| Formula | Space group | System | Theory | Result | measured |
|---|---|---|---|---|---|
| Mo3GaC2 | P-6m2, hexagonal | - | DFT-r2SCAN | heat of formation -0.12 eV/atom | - |
| TmFeRh2(331) surface | Fm-3m, cubic | - | DFT-r2SCAN | work function φ 3.66 eV | - |
| TaNb2N5(110) surface | Cmcm, orthorhombic | - | DFT-r2SCAN | VBM depth below vacuum 5.78 eV | - |
| ScSb3S6 | Pnma, orthorhombic | - | r2SCAN+rVV10 | heat of formation -0.78 eV/atom | - |
| TlAgF4 | R-3m, rhombohedral | - | G0W0@HSE06 | smallest direct quasiparticle gap from G0W0 on top of HSE06 3.24 eV; Eg^dir − Eg (HSE06+G0W0) 0.00 eV | - |
| MnFe3B2 | Pmmn | - | DFT-r2SCAN | density 7.16 g/cm^3; ΔE vs. competing phases 16 meV/atom; cohesive energy per atom 5.20 eV/atom; electronic DOS g(EF) 0.39 per eV per atom | - |
| Fe2AlVO6 | R3, rhombohedral | start: HSE06 | G0W0@HSE06 | HSE06+G0W0 band gap 2.19 eV; minimum direct quasiparticle gap within a single spin channel (G_0W_0, HSE06 starting point) 2.22 eV; splitting between majority- and minority-spin conduction band edges in HSE06-based G0W0 1.97 eV; splitting between majority- and minority-spin valence band edges in HSE06-based G0W0 1.86 eV | - |
| ReSi18N30H11 | P1, triclinic | - | DFT-r2SCAN | incompressibility 103 GPa | - |
| RuB4 | P42/nmc, tetragonal | - | DFT-r2SCAN | heat of formation -0.01 eV/atom | - |
| U2Co2Al | P4/mbm, tetragonal | - | DFT-r2SCAN | density 12.01 g/cm^3; ΔE vs. competing phases 118 meV/atom; cohesive energy per atom 4.94 eV/atom; electronic DOS g(EF) 0.82 per eV per atom | density = 11.85 g/cm³ (U3Si2 type, X-ray density) |
| B14Se5 | Cm | - | r2SCAN+rVV10 | incompressibility 89 GPa | - |
| black dioptase (CuSiO3) | - | - | r2SCAN+U+rVV10 | calculated smallest direct gap 2.62 eV | band gap = 3.52 eV (dehydrated dioptase, powder, 300 K, UV-VIS reflectance) |
| LiCuMnSe2 | P3m1, trigonal | - | DFT-r2SCAN | density 4.96 g/cm^3; ΔE vs. competing phases 20 meV/atom; cohesive energy per atom 3.58 eV/atom | - |
| BeO | Pa-3 | - | DFT-HSE06 | calculated energy band gap 7.54 eV | BeO (wurtzite, P63mc): band gap = 10.5 eV (approximate value) |
| TiPdAu3 | Cm | double counting: fixed, bands: r2scan, kelvin: 600 | r2SCAN+DMFT at 600 K with a fixed double counting, paramagnetic | DMFT spectral gap in the paramagnetic state 0.0 eV; DMFT mass renormalization 1.10; largest long-lived local moment along one axis in paramagnetic DMFT 0.10 μB; maximum instantaneous local moment along a single axis (DMFT) 1.61 μB | - |
| SmPtGeBr7 | C2/m, monoclinic | - | r2SCAN+rVV10 | volume 28.9 A^3/atom | - |